SnSSe (space group P63mc) by PBE+D3(BJ) → V/N 24.2 Å³/atom
HfZrBr5Cl (space group Cm) by rev-vdW-DF2 → V/N 29.4 Å³/atom
Ga6As3PN2 (space group P1) by PET-OMat-S (machine-learned potential) → V/N 18.4 Å³/atom
SnO2 (space group P63mc) by PET-MAD-S 1.6+D3(BJ) (machine-learned potential) → V/N 13.1 Å³/atom [measured: SnO2 (P42/mnm): volume = 11.91 Å³/atom (diffraction)]
monoclinic GaInO3 (space group C2/m) by GGA-PBEsol → V/N 12.4 Å³/atom [measured: GaInO3 (P63/mmc): volume = 11.42 Å³/atom (diffraction)]
In4ZnMgO8 (space group F-43m) by DFT-LDA → V/N 12.3 Å³/atom
Nb3Te4 (space group P63/m) by PET-OMAD-S (machine-learned potential) → V/N 25.3 Å³/atom [measured: volume = 25.69 Å³/atom (diffraction)]
WSSe (space group Imm2) by MACE-MPA-0+D3(BJ) (machine-learned potential) → V/N 19.3 Å³/atom
V3Nb2TaN6 (space group P31m) by DFT-LDA → V/N 11.4 Å³/atom
GaCu2BS4 (space group I-4) by PET-MAD-S 1.6 (machine-learned potential) → V/N 16.3 Å³/atom
SrBaSi12 (space group Amm2) by PET-MAD-S 1.6 (machine-learned potential) → V/N 19.6 Å³/atom
Sr2PbO4-type SnCd2O4 by GGA-PBE → V/N 13.4 Å³/atom [measured: volume = 12.51 Å³/atom (diffraction)]
Mn6MgGe6 (space group P6/mmm) by GGA-PBEsol → V/N 13.6 Å³/atom
PbAu2BaO4 (space group C2/m) by GGA-PBE → V/N 20.2 Å³/atom
TaKO3 (space group R-3) by PW91 → V/N 15.7 Å³/atom [measured: TaKO3 (Pm-3m): volume = 12.69 Å³/atom (298 K, diffraction)]
Re2YSiC (space group Cmcm) by MACE-MPA-0 (machine-learned potential) → V/N 15.7 Å³/atom